First-principles data

GaHfO5B (Cc, #9) | DFT (r2SCAN) | net spin moment: 0.00 μ_B/atom
InCsTe2 (C2/c, #15) | r²SCAN+rVV10 | net spin moment: 0.00 μ_B/atom
Al2Mn5K3Ge2O18 (P1, #1) | r²SCAN+rVV10 | density ρ: 3.63 g cm⁻³ | energy relative to competing phases: 49 meV per atom | E_coh: 5.17 eV/atom
AlCa3Sb3 (Pnma, #62) | DFT (r2SCAN) | formation energy from the elements: -1.02 eV/atom
TiWO5 (Cc) | r²SCAN+rVV10 | density ρ: 6.61 g cm⁻³ | energy relative to competing phases: 60 meV per atom | E_coh: 6.66 eV/atom
In2Mn3Cr3 (P4/mmm, #123) | DFT (r2SCAN) | largest atomic magnetic moment: 3.85 μ_B | magnetization: 0.72 T | magnitude of the spin polarisation P at the Fermi energy: 9 %
zinc blende silver iodide | a fit to the RPA's screening (on r²SCAN's bands) | inverse screening length: 1.17 Å⁻¹
W26S53 (P1, #1) | hybrid DFT (HSE06) | calculated smallest direct gap: 2.05 eV
strontium carbonate(2 0 -1) surface (C2/c, #15) | DFT (r2SCAN) (remark: perhaps lowered by a distortion) | surface energy: 0.18 J/m2
NbRhF8 (P-1, #2) | r²SCAN+rVV10 | density ρ: 4.24 g cm⁻³ | energy relative to competing phases: 24 meV per atom | E_coh: 4.69 eV/atom
ferric titanate (C2, #5) | hybrid DFT (HSE06) | HSE06 mean altermagnetic band splitting: 0.056 eV
cubic SrF2 (Fm-3m) | r²SCAN+rVV10 | bulk modulus: 77 GPa; vs lab value: bulk modulus = 71.4 GPa (at 298 K, by ultrasonic pulse superposition, on a single crystal)
ZrBa3O5 (P6_3/mmc, #194) | DFT (r2SCAN) | density ρ: 5.73 g cm⁻³ | energy relative to competing phases: 300 meV per atom | E_coh: 5.83 eV/atom
calcite-type vanadium borate (R-3c, #167) | r²SCAN+U | calculated smallest direct gap: 1.21 eV
Y5AsP3 (R3m) | hybrid DFT (HSE06) | formation energy from the elements: -1.60 eV/atom
Ni3EuSm4C (Pmmn, #59) | DFT (r2SCAN) (remark: 4f moments left out; the magnetic order is undecided) | largest atomic magnetic moment: 7.33 μ_B | magnetization: 0.44 T | magnitude of the spin polarisation P at the Fermi energy: 11 % | magnetic energy difference ΔE = E_other − EFM (lowest-energy other order): 0.0 meV per magnetic atom
MoN9 (Pm-3m, #221) | DFT (PBEsol) | elastic shear modulus: 13 GPa | elastic modulus: 36 GPa
FeB-type titanium monosilicide (Pnma, #62) | DFT (PBEsol) | formation energy from the elements: -0.85 eV/atom; vs lab value: formation enthalpy = -159 kJ/mol
InAgI2(2 1 1) surface (I4/mcm, #140) | DFT (r2SCAN) | ionization potential: 5.58 eV
Bi2OS2 (P4/nmm), (001) surface | r²SCAN+rVV10 | surface energy: 0.30 J/m2
WLaBa2O6 (P2_1/c, #14) | r²SCAN+U | density ρ: 7.17 g cm⁻³
Cd4O3Te (P-43m, #215) | DFT (r2SCAN) | bulk modulus: 80 GPa
Ta17CrN9 (P1, #1) | DFT (r2SCAN) | largest atomic magnetic moment: 2.50 μ_B | magnetic energy difference ΔE = E_other − EFM (lowest-energy other order): -42 meV per magnetic atom
rhenium (Im-3m, #229) | DFT (r2SCAN) | density ρ: 20.84 g cm⁻³ | E_coh: 7.27 eV/atom | total DOS at the Fermi energy: 0.925 per eV per atom; vs lab value: Re (P63/mmc): density = 21.1 g/cm³ (at STP), cohesive energy = 775 kJ/mol (atomization enthalpy at 0 K)